DFT results

Within r2SCAN+rVV10, orthorhombic Cs5Cd3Tl10 intermetallic (#38) is found to have an average volume per atom of 37 Å3/atom.
Within r2SCAN+U+rVV10, monoclinic AlCrF5 (aluminum chromium fluoride) (#12) (remark: the magnetic order is undecided) is found to have a net magnetization of 0.6 μ_B/atom.
CePt2B2C (I4/mmm) was studied in r²SCAN, where its density ρ equals 11.81 g/cm3, its decomposition energy (negative if stable) equals 7 meV/atom, its E_coh equals 6.61 eV atom⁻¹ and its DOS(EF) equals 0.44 per eV per atom.
monoclinic Zr6Ta3Mo2C9 (zirconium tantalum molybdenum carbide) (#12) was studied in r²SCAN, where its theoretical Eg equals 0.0 eV.
Within r²SCAN, trigonal GdCuZnP2 (gadolinium copper zinc phosphide) (#156) (remark: the magnetic order is undecided) is found to have a maximum local moment m_max of 6.99 μ_B, a spontaneous magnetization of 0.91 T, a magnitude of the spin polarization at the Fermi level of 100 % and a min(E_non-FM) − EFM of 0.0 meV per magnetic atom.
Within r2SCAN+rVV10, Li3CoS4 (P-43m) is found to have a ΔHf of -0.7 eV atom⁻¹.
As measured, NaMgSb (P4/nmm) has a volume of 27.57 Å³/atom (diffraction). NaMgSb (F-43m) was studied in r2SCAN+rVV10, where its average volume per atom equals 28 Å3/atom.
rhombohedral Mn5O8 (manganese oxide) (#166) was studied in r2SCAN+U, where its spontaneous magnetization equals 1.59 T and its min(E_non-FM) − EFM equals 2.8 meV per magnetic atom.
rhombohedral Au3Pb2P2 (gold lead phosphide) (#166) was studied in r²SCAN, where its ΔHf equals 0.0 eV atom⁻¹.
ZrVFe4Sn2 (P4/mmm) was studied in LDA (remark: the magnetic order is undecided), where its maximum local moment m_max equals 0.40 μ_B, its spontaneous magnetization equals 0.00 T, its magnitude of the spin polarization at the Fermi level equals 0.0 % and its min(E_non-FM) − EFM equals -2 meV per magnetic atom.
Within PET-MAD, by classical dynamics, Li7Si2O6(AsO4) (Cm) (element: Li, temperature: 800, vacancies: 2) is found to have an activation energy for Li diffusion with 2% Li vacancies from MD with a universal potential of 1.19 eV.
tetragonal thallium tetrachlorozincate (#121) was studied in r²SCAN, where its average volume per atom equals 30 Å3/atom.
tetragonal Zr3Cr4Ge4 (zirconium chromium germanide) (#139) (double counting: fixed, kelvin: 600) was studied in PBEsol+DMFT at 600 K with a fixed double counting, where its spectral weight on magnetic ions normalised to the total at the poorer edge of the DMFT energy gap, assigned 0 if there is no gap or a broad band sets it equals 0.0 %.
triclinic CuSiO6H6 (#1) was studied in r2SCAN+rVV10 (remark: the magnetic order is undecided), where its maximum local moment m_max equals 0.72 μ_B, its spontaneous magnetization equals 0.12 T and its min(E_non-FM) − EFM equals 0.0 meV per magnetic atom.
Rh4PtGa12 (Amm2) was studied in r²SCAN, where its density ρ equals 8.38 g/cm3, its decomposition energy (negative if stable) equals 49 meV/atom, its E_coh equals 4.10 eV atom⁻¹ and its DOS(EF) equals 0.18 per eV per atom.
Within GGA-PBEsol, tetragonal KNi4BeAs2 (potassium nickel beryllium arsenide) (#123) is found to have a density ρ of 5.75 g/cm3 and a DOS(EF) of 0.59 per eV per atom.
monoclinic RbIn5S8 (rubidium indium sulfide) (#12) was studied in r2SCAN+rVV10, where its shear modulus G equals 18 GPa and its Young's modulus of elasticity equals 48 GPa.
Within r²SCAN, NaFeSe2 (I-42d) is found to have a maximum local moment m_max of 3.48 μ_B, a spontaneous magnetization of 0.00 T and a min(E_non-FM) − EFM of -451.3 meV per magnetic atom.
rhombohedral La2SeF4 (#166) was studied in r2SCAN+rVV10, where its net magnetization equals 0.0 μ_B/atom.
Within GGA-PBE, Mg2Zr5O12 (P1) is found to have a density ρ of 5.16 g/cm3, a decomposition energy (negative if stable) of 23 meV/atom and an E_coh of 7.00 eV atom⁻¹.
Within r2SCAN+rVV10, tetragonal RbNaIn2Te4 (rubidium sodium indium telluride) (#124) is found to have a shear modulus G of 12.6 GPa and a Young's modulus of elasticity of 31.7 GPa.
La(OH)3 (Pmn21) was studied in r2SCAN+D4, where its average volume per atom equals 11 Å3/atom.
Within HSE06, trigonal RbAlSe2O8 (#164) is found to have a theoretical Eg of 5.2 eV.
Within r²SCAN, cubic Tc2FeSi (technetium iron silicide) (#225) is found to have a maximum local moment m_max of 2.64 μ_B, a spontaneous magnetization of 0.00 T, a magnitude of the spin polarization at the Fermi level of 0.0 % and a min(E_non-FM) − EFM of -17 meV per magnetic atom.
orthorhombic FrLiMgI4 (francium lithium magnesium iodide) (#40) was studied in r²SCAN, where its density ρ equals 3.82 g/cm3 and its decomposition energy (negative if stable) equals 19 meV/atom.
Within r²SCAN, tetragonal K2RhF4 (potassium rhodium fluoride) (#139) is found to have a theoretical Eg of 0.6 eV.
Within r²SCAN, orthorhombic HfIrSi (hafnium iridium silicide) (#62) (NSP calculation) is found to have a density ρ of 14.07 g/cm3, an E_coh of 7.21 eV atom⁻¹ and a DOS(EF) of 0.58 per eV per atom.
Within r2SCAN+rVV10, triclinic KSbSeS (#1) is found to have a theoretical Eg of 1.5 eV.
rhombohedral Ba2CrRuO6 (barium chromium ruthenium oxide) (#160) was studied in r²SCAN, where its maximum local moment m_max equals 2.12 μ_B and its spontaneous magnetization equals 0.00 T.
Sr2PuRuO6 (I4/m) was studied in HSE06, where its theoretical min. direct gap equals 1.64 eV.
Within r²SCAN, orthorhombic Nb5Pd2B12 (niobium palladium boride) (#71) is found to have a net magnetization of 0.0 μ_B/atom.
As measured, MnO2 (rutile, P42/mnm) has an ordered moment of 2.34 μB (for Mn, neutron scattering). orthorhombic manganese(IV) oxide (#62) was studied in r2SCAN+U, where its maximum local moment m_max equals 2.60 μ_B, its spontaneous magnetization equals 0.00 T and its min(E_non-FM) − EFM equals -29 meV per magnetic atom.